Simulation summary

| compound | symmetry | case | measured | functional | result |
|---|---|---|---|---|---|
| CdLuKF6 | P-6 | - | - | r²SCAN | formation energy from the elements -3.45 eV/atom |
| Sr2SiH | P21/m | - | - | r²SCAN | net spin moment 0.00 Bohr magnetons per atom |
| Mn3Co2LiO8 | Cm | - | - | r²SCAN | maximum local magnetic moment 3.68 μ_B; saturation magnetic polarisation Js 0.00 T; lowest energy among non-FM spin configurations, referenced to FM -67 meV per magnetic atom |
| YF3 | P31c | - | YF3 (Pnma): volume 11.95 Å³/atom (diffraction) | r2SCAN0 | volume 11.3 A^3/atom |
| FeMnTlSe3 | C2221 | - | - | r²SCAN | net spin moment 0.00 Bohr magnetons per atom |
| AuLa2NaO4 | C222 | - | - | HSE | calculated VBM–CBM gap 1.93 eV |
| NaClO4He4 | Amm2 | - | - | PBE0 | net spin moment 0.00 Bohr magnetons per atom |
| NbTlOBr4 | P4 | - | - | r²SCAN | formation energy from the elements -1.40 eV/atom |
| SiO2 | I-42d | - | SiO2 (P3221): volume 12.57 Å³/atom (diffraction) | r²SCAN | volume 14.9 A^3/atom |
| LiCuFe2S4 | Pc | - | - | r²SCAN | volumetric mass density 3.42 g cm⁻³; E_coh per atom 4.07 eV/atom |
| MgSr2Br6 | P-31m | - | - | HSE06+D3 | calculated Eg^dir 5.23 eV; volumetric mass density 3.88 g cm⁻³ |
| VNbSc2C4 | Pmmn | - | - | r²SCAN | volume 11.2 A^3/atom |
| GaNi3ScPu | P-3m1 | - | - | GGA-PBE | volume 15.2 A^3/atom |
| OsGaSr2O6 | I4/m | - | - | r²SCAN | volumetric mass density 7.37 g cm⁻³; decomposition energy (negative if stable) -29 meV per atom; E_coh per atom 5.46 eV/atom |
| TlSe | P63/mmc | - | TlSe (α, I4/mcm): formation enthalpy -61 kJ/mol (298.15 K, electrochemical cell) | r2SCAN+rVV10 | formation energy from the elements -0.33 eV/atom |
| Cd4SiSe6 | Cc | - | band gap 1.95 eV (monoclinic), density 5.543 g/cm³ (monoclinic, calculated from X-ray cell) | r2SCANh | calculated Eg^dir 1.89 eV; volumetric mass density 5.41 g cm⁻³; decomposition energy (negative if stable) -4 meV per atom |
| ZnHg2Pt4Mg | P4/mmm | - | - | r²SCAN | calculated VBM–CBM gap 0.00 eV |
| La3Mn2As2F7 | P4mm | - | - | r2SCAN+U | formation energy from the elements -3.07 eV/atom |
| Al2CoFe2Mn2 | I4/mmm | - | - | r²SCAN | volume 12.8 A^3/atom |
| MnB2O4 | Pc | - | - | r2SCAN+U | maximum local magnetic moment 4.14 μ_B; saturation magnetic polarisation Js 0.00 T; lowest energy among non-FM spin configurations, referenced to FM -15 meV per magnetic atom |
| Mg3CdS4 | Pmn21 | compare: mixture | - | PBEsol against the same mixture | energy above the competing phase assemblage at the GGA-PBEsol level 52 meV per atom |
| monoclinic GaTlS2 | - | - | - | a fit to the RPA's screening (on r2SCAN's bands) | screening wavenumber 1.21 Å⁻¹ |
| Ni4Zn3O8 | R-3m | - | - | r2SCAN+U | maximum local magnetic moment 1.69 μ_B; saturation magnetic polarisation Js 0.00 T; lowest energy among non-FM spin configurations, referenced to FM -7.7 meV per magnetic atom |
| Ga5Mg2 | I4/mmm | - | formation enthalpy -69.3 kJ/mol (referred to solid Mg and solid Ga) | GGA-PBE | formation energy from the elements -0.12 eV/atom |